Simulation summary

Formula; Symmetry; Case; Theory; Remark; Result; experiment
Sr4Sb2O; I4mm; -2% strain applied along the [001] axis; DFT-r2SCAN; -; volume 30.4 Å³ per atom; -
TaNbTi2C3; R3m; on the lattice of TaNbW2C3; DFT-r2SCAN; -; "mean distance to the nearest neighbour 2.132 Å; mean distance from the Ti site to its first shell of neighbours 2.146 Å"; -
ordered Ba0.5Sr0.5Cd2InGa; Amm2; -; PET-OMat-S (machine-learned potential); -; volume 27.2 Å³ per atom; -
AgCuCdSnSe3S; P1; -; PET-OMat-S (machine-learned potential); -; formation energy -0.36 eV per atom; -
Tl2PdHgCl6; C2/m; -; r²SCAN+rVV10; doubtful; mean electron effective mass 1.64 electron masses; -
HgTl2PbBr4; C2/m; -2.25% biaxial strain parallel to (010), zero out-of-plane strain; DFT-r2SCAN; -; "energy relative to the unstrained cell 4.592 meV/atom; mean in-plane stress, positive in tension -1.016 GPa"; -
MgAl2GeN4; I-42m; -; DFT-r2SCAN; -; volume 11.0 Å³ per atom; -
Co2NiSn4; R-3m; -; DFT-PBEsol; -; formation energy -0.14 eV per atom; -
CaV2O6; C2/m; -; DFT-r2SCAN; -; formation energy -2.84 eV per atom; formation enthalpy = -2335.5 kJ/mol (298 K)
β-cristobalite SiO2; I-42d; -; Tersoff (force field); -; volume 15.9 Å³ per atom; SiO2 (P3221): volume = 12.58 Å³/atom (298 K, diffraction)
ordered ZnIn0.5Ga1.5O4; R-3m; -; SevenNet-0 (machine-learned potential); -; bulk modulus 159 GPa; -
Ti4Al3; I4/mmm; -; DFT-r2SCAN; -; "density 3.932 g/cm³; mean distance to the nearest neighbour 2.808 Å; lattice constant a 2.808 Å; lattice constant c 29.18 Å; mean distance from the Ti site to its 9 nearest neighbours 2.847 Å"; -
AlGaS2Te; Cc; -; r²SCAN+D4; -; "mean electronic relative permittivity 5.602; long-wavelength refractive index (mean over directions) 2.367"; -
Nb3V; Cmcm; -; DFT-PBEsol; without LO-TO splitting; highest zone-center phonon frequency 243 cm⁻¹; -
Ba2IrCu; Amm2; -; MACE-MPA-0 (machine-learned potential); -; volume 30.5 Å³ per atom; -
Ag4Zn2SnGeS8; P1; -; PET-OMat-S (machine-learned potential); -; formation energy -0.40 eV per atom; -
Cs2SeF2Cl4; I4/mmm; +2.25% strain applied along the [110] axis; r²SCAN+SOC; -; "energy relative to the unstrained cell 0.594 meV/atom; uniaxial stress, positive in tension 0.293 GPa"; -
TaRuCoPt; P2/m; -; DFT-r2SCAN; -; "density of states within about 0.4 eV of the Fermi level 0.649 states/eV per atom; highest zone-centre vibration of the computed cell 253.2 cm⁻¹"; -
Al2PAs; P21/m; -; DFT-r2SCAN; -; volume 22.4 Å³ per atom; -
ordered Cd0.25Zn0.75Te0.25S0.75; Amm2; -; DFT-PBEsol; -; volume 22.6 Å³ per atom; -
WAu3; Pmmm; -; PET-OMAD-S (machine-learned potential); without LO-TO splitting; highest zone-center phonon frequency 168 cm⁻¹; -
Ga5Sb3Te3; Pmm2; -; PET-MAD-S 1.6 (machine-learned potential); -; volume 30.5 Å³ per atom; -
KRb3Sr4Bi3As; I4mm; -; DFT-HSE06; -; "highest zone-centre vibration of the computed cell 150.6 cm⁻¹; energy of mixing from KRb3Sr4Bi4 and KRb3Sr4As4 in the I4mm structure 8.411 meV/atom"; -
wurtzite-kesterite Ag2ZnSnS4; -; (001) biaxial strain, ε = -0.75%; GLLB-SC; -; computed smallest direct gap 1.827 eV; -